MS2 predicts that B27 iron monoboride has an elastic constant C33 of 487 GPa, an elastic constant C44 of 212 GPa and an elastic constant C66 of 229 GPa. HSE06 gives green phase BaYb2CuO5 a volume of 13.3 Å³/atom. Experiment gives it a volume of 13.28 Å³/atom (diffraction). G₀W₀@HSE06 gives K2PdSe10 in #55 (geometry: r2SCAN-rVV10) a theoretical band gap of 2.05 eV. PBE gives L21 Co2FeSi a volume of 11.1 Å³/atom. r2SCAN0 gives CrSi in P213 a formation energy of 0.11 eV/atom. As measured, it has a formation enthalpy of -15 kcal/mol, or -0.325 eV/atom (298 K). HSEsol predicts that GaNb4S8 in F-43m has a magnetic moment of 0.00 μB/atom. LDA predicts that trimanganese silicide in #225 has a lattice constant a of 5.492 Å. Experimentally, it has a = 5.722 Å (cubic DO3 (ordered Fe3Al type), powder X-ray diffraction). HSE06+D3 gives ZrAu2 in #139 a spin moment of Zr of 0.22 μB.